{"compound": "orthorhombic MnCoPtNi", "space_group": "Pmmm", "method": "hybrid DFT (HSE06)", "net spin moment [μB/atom]": 1.88}
{"compound": "MgZn4Se3Te2", "space_group": "R3m", "method": "DFT (r2SCAN)", "directionally averaged hole effective mass (harmonic mean) [m_e]": 0.300}
{"compound": "tetragonal CuTi2As3", "space_group": "P-4m2", "method": "PET-OMat-S (machine-learned potential)", "volume per atom [Å³/atom]": 16.3}
{"compound": "tetragonal Pt2Cu5Ni", "space_group": "I4/mmm", "system": "(100) in-plane biaxial strain of -2%", "method": "PET-OMAD-S (machine-learned potential)", "volume per atom [Å³/atom]": 11.9}
{"compound": "ZnTe", "system": "[111] axis strained uniaxially by -1.6%", "method": "PBEsol+D3(BJ)", "volume per atom [Å³/atom]": 26.6, "lab value": "unstrained ZnTe (F-43m): volume = 28.22 Å³/atom (diffraction)"}
{"compound": "hexagonal TaAs2", "space_group": "P6222", "system": "under an applied pressure of 10 GPa", "method": "hybrid DFT (HSE06)", "remark": "without LO-TO splitting", "highest-frequency Γ mode without LO–TO splitting [cm⁻¹]": 241, "lab value": "TaAs2 (monoclinic, C2/m) at ambient pressure: highest zone-centre phonon = 286.3 cm⁻¹ (single crystal, 10 K, polarized Raman scattering)"}
{"compound": "orthorhombic GaAlAsSb", "space_group": "Pmc21", "method": "PET-OMAD-S (machine-learned potential)", "volume per atom [Å³/atom]": 25.7}
{"compound": "cubic Ta3Pd", "space_group": "Pm-3n", "method": "optPBE-vdW", "formation energy [eV atom⁻¹]": -0.14}
{"compound": "rhombohedral In2Al3P4Sb", "space_group": "R3m", "system": "+2% (11-20) biaxial strain, out-of-plane dimension fixed", "method": "DFT (LDA)", "E_strained − E_unstrained [meV atom⁻¹]": 9.905, "⟨σ_∥⟩ (tension positive) [GPa]": 3.198}
{"compound": "trigonal GaAlNAs", "space_group": "P3m1", "system": "under an applied pressure of 3 GPa", "method": "LDA+SOC", "volume per atom [Å³/atom]": 15.6}
{"compound": "monoclinic Cu2SiS3", "space_group": "Cc", "method": "r²SCAN+D4", "lowest optical phonon frequency at Γ (imaginary shown as negative) [cm⁻¹]": 70.59, "direction-averaged optical dielectric constant": 7.903, "mean long-wavelength refractive index": 2.811}
{"compound": "tetragonal ordered GaP0.4As0.6", "space_group": "I-4m2", "system": "using the In5P2As3 cell parameters", "method": "DFT-PBEsol", "remark": "without LO-TO splitting", "highest-frequency Γ mode without LO–TO splitting [cm⁻¹]": 275}
{"compound": "rhombohedral PtNi2Si4", "space_group": "R-3m", "system": "under an applied pressure of 3 GPa", "method": "DFT-PBEsol", "DOS within ~0.2 eV of E_F [states/eV per atom]": 0.267}
{"compound": "wurtzite-kesterite Ag2ZnSiS4", "system": "(010) in-plane biaxial strain of +3%", "method": "DFT (r2SCAN)", "lattice parameter a [Å]": 6.620, "lattice constant b [Å]": 6.333, "length of lattice vector c [Å]": 10.47, "ρ [g cm⁻³]": 4.248, "mean NN distance [Å]": 2.269, "d_min(Ag–first shell) [Å]": 2.532, "lab value": "unstrained Ag2ZnSiS4 (monoclinic, Pc): density = 4.366 g/cm³ (calculated from X-ray cell)"}
{"compound": "tetragonal CdGa2GeAs4", "space_group": "I-42m", "method": "PBE0-1/3", "volume per atom [Å³/atom]": 23.8}
{"compound": "tetragonal K2Ba2AsP", "space_group": "P-4m2", "method": "mBEEF", "volume per atom [Å³/atom]": 38.5}
{"compound": "tetragonal MnFe2Co3", "space_group": "P4/mmm", "system": "(110) in-plane biaxial strain of -2.4%", "method": "PBEsol+DMFT", "largest screened d-shell local moment in the paramagnetic phase [μ_B]": 3.267, "highest instantaneous on-site magnetic moment of the d electrons [μ_B]": 3.490}
{"compound": "hexagonal HfCuNiAl", "space_group": "P63mc", "method": "hybrid DFT (HSE06)", "DOS within ~0.2 eV of E_F [states/eV per atom]": 0.421}
{"compound": "tetragonal LaTiSiGe2", "space_group": "I-4m2", "method": "DFT (LDA)", "calculated band gap [eV]": 0.00}
{"compound": "tetragonal IrNiCu2", "space_group": "P4mm", "method": "DFT-PBEsol", "lowest optical phonon frequency at Γ (imaginary shown as negative) [cm⁻¹]": 115.1, "ab-plane electron-phonon resistivity at 300 K [micro-ohm cm]": 13.30, "phonon resistivity ρ_ph parallel to c at T = 300 K [micro-ohm cm]": 22.86, "electron-phonon coupling parameter": 0.333, "mean free path of electrons at 300 K [nm]": 5.941}
{"compound": "rhombohedral MgCd2Zn2O5", "space_group": "R3m", "method": "DFT (r2SCAN)", "formation energy [eV atom⁻¹]": -1.64}
{"compound": "orthorhombic HfNb3N4", "space_group": "Pmmm", "method": "DFT-PBEsol", "Debye temperature Θ_D from the average sound velocity [K]": 588.8}
{"compound": "tetragonal InAuSn", "space_group": "I4/mmm", "method": "LAK", "remark": "doubtful: it includes the strain energy of another functional's geometry", "formation energy [eV atom⁻¹]": 0.07}
{"compound": "orthorhombic Pt5Pb", "space_group": "Cmmm", "method": "PET-OMAD-S (machine-learned potential)", "formation energy [eV atom⁻¹]": -0.02}
{"compound": "tetragonal LaVO4", "space_group": "I41/a", "system": "under an applied pressure of 1.5 GPa", "method": "hybrid DFT (HSE06)", "calculated smallest direct gap [eV]": 4.820}
{"compound": "tetragonal Sc2ZnAl", "space_group": "P4/mmm", "system": "(110) in-plane biaxial strain of +2%", "method": "hybrid DFT (HSE06)", "calculated band gap [eV]": 0.00}
{"compound": "BS", "space_group": "P-3m1", "method": "r²SCAN+D3(BJ)", "volume per atom [Å³/atom]": 13.8}
{"compound": "trigonal HfSnSSe3", "space_group": "P3m1", "system": "under an applied pressure of 1.5 GPa", "method": "rVV10", "remark": "without LO-TO splitting", "highest-frequency Γ mode without LO–TO splitting [cm⁻¹]": 284}
{"compound": "rhombohedral W3Mo3SnGe", "space_group": "R3", "system": "using the Nb3Mo3SnGe cell parameters", "method": "hybrid DFT (HSE06)", "DOS within ~0.2 eV of E_F [states/eV per atom]": 0.441}
{"compound": "tetragonal Ti3RuAg4", "space_group": "P4/mmm", "system": "using the Ti3RuPd4 cell parameters", "method": "AM05", "net spin moment [μB/atom]": 0.05}
{"compound": "tetragonal LaNbO4", "system": "[001] axis strained uniaxially by -3%", "method": "hybrid DFT (HSE06)", "calculated smallest direct gap [eV]": 5.773, "lab value": "LaNbO4 (C2/c): optical gap = 4.35 eV (from a fit that allows for excitons, at an unstated temperature, by diffuse reflectance, on a powder)"}
{"compound": "trigonal Ru3AlNi2", "space_group": "P3m1", "method": "PET-OMat-S (machine-learned potential)", "formation energy [eV atom⁻¹]": -0.08}